Calculated properties

At the HSE06 level, MnPdSeS3 (space group Cm, #8) shows a magnetic moment per atom of 0.5 μB per atom.

At the r²SCAN+rVV10 level, Fe6IrSi (space group R-3m, #166) (same cell size and shape as Fe6IrGa) shows a magnetic moment per atom of 2.2 μB per atom.

According to GGA-PBEsol, GdPdAl (space group Pnma, #62) has a magnetic moment per atom of 2.4 μB per atom.

At the N12 level, WCo3 (space group R-3m, #166) shows a magnetic moment per atom of 0.2 μB per atom.

At the r²SCAN-L level, CeHI2 (space group P63/mmc, #194) shows a magnetic moment per atom of 0.2 μB per atom.

At the LDA level, MnRhO4 (space group P21, #4) shows a magnetic moment per atom of 0.4 μB per atom.

According to GGA-PBEsol, CrMn2Cu (space group Fm-3m, #225) (remark: doubtful) has a magnetic moment per atom of 0.7 μB per atom.

According to BEEF-vdW, PtPd2Ni6 (space group C2/m) has a magnetic moment per atom of 0.6 μB per atom.

According to GGA-PBEsol, Rh5Co (space group P4/mmm, #123) (uniaxial [001] strain of -2%) has a magnetic moment per atom of 0.0 μB per atom.

At the PBEsol+SOC level, Ta3Nb2CrC6 (space group P3m1, #156) shows a magnetic moment per atom of 0.1 μB per atom.

At the PBEsol+U level, YCr2AlO6 (space group R3, #146) shows a magnetic moment per atom of 0.6 μB per atom.

According to HSEsol, Zr2CrMnCo2 (space group Cmcm, #63) ((100) plane strained biaxially by +1.5%) has a magnetic moment per atom of 1.1 μB per atom.

At the HSE06 level, Rb3MnO4 (space group I-42m, #121) shows a magnetic moment per atom of 0.2 μB per atom.

According to GGA-PBEsol, La2MnCuSi4 (space group Amm2, #38) has a magnetic moment per atom of 0.3 μB per atom.

According to LDA+U, CaNiO2 (space group P4/mmm, #123) has a magnetic moment per atom of 0.0 μB per atom.

At the GAM level, CrPd6In (space group P4/mmm, #123) shows a magnetic moment per atom of 0.0 μB per atom.

At the r²SCAN level, RhCoHgAl (space group F-43m, #216) shows a magnetic moment per atom of 0.4 μB per atom.

At the GGA-PBEsol level, Pu2O3 (space group P-3m1) (+1.2% uniaxial strain along [11-20]) shows a magnetic moment per atom of 2.0 μB per atom.

According to LDA, Mn3AsCl2Br (space group Pm, #6) has a magnetic moment per atom of 2.1 μB per atom.

At the HSE06 level, Fe2Ga (space group P-3m1, #164) shows a magnetic moment per atom of 1.8 μB per atom.

According to GGA-PBEsol, Fe5BiSe4 (space group Immm) (remark: not the ground state; doubtful: it relaxed to a cell whose proportions differ from the given one's by over 8%) has a magnetic moment per atom of 1.3 μB per atom.

At the optB86b-vdW level, PuIn2 (space group Cmmm, #65) ((100) plane strained biaxially by +2.25%) (remark: not the ground state) shows a magnetic moment per atom of 0.0 μB per atom.

According to r²SCAN, L10 FeNi has a magnetic moment per atom of 1.7 μB per atom. Measurements on Fe0.5Ni0.5 (alloy, Fm-3m) find a saturation moment per atom of 1.65 μB (magnetisation).

According to GGA-PBEsol, MnSnGe (space group I4mm, #107) (all spins aligned parallel) has a magnetic moment per atom of 0.8 μB per atom.

According to LDA, Ta3Co3Cu4 (space group P3m1, #156) has a magnetic moment per atom of 0.4 μB per atom.

According to TM, CeFe2Ga3 (space group P6/mmm, #191) (remark: doubtful) has a magnetic moment per atom of 0.0 μB per atom.

According to HSE06, CrPt3Se8 (space group C2/m, #12) has a magnetic moment per atom of 0.2 μB per atom.

At the HLE16 level, distrontium iridium tetroxide (space group P4/mmm, #123) ((100) plane strained biaxially by -3%) shows a magnetic moment per atom of 0.0 μB per atom. As measured, unstrained Sr2IrO4 (I41/acd) has a saturation moment per atom of 0.02 μB (weak ferromagnetic moment from spin canting, approximate).

At the r²SCAN level, MnNiZn6 (space group I4/mmm, #139) (6 GPa) shows a magnetic moment per atom of 0.0 μB per atom.

At the r²SCAN level, MnScSb2 (space group P-3m1, #164) shows a magnetic moment per atom of 1.0 μB per atom.

At the AM05 level, MnCo2Al3 (space group P4/mmm, #123) shows a magnetic moment per atom of 0.3 μB per atom.

At the r²SCAN level, U2Mn3Si (space group P63/mmc, #194) (remark: doubtful) shows a magnetic moment per atom of 0.4 μB per atom.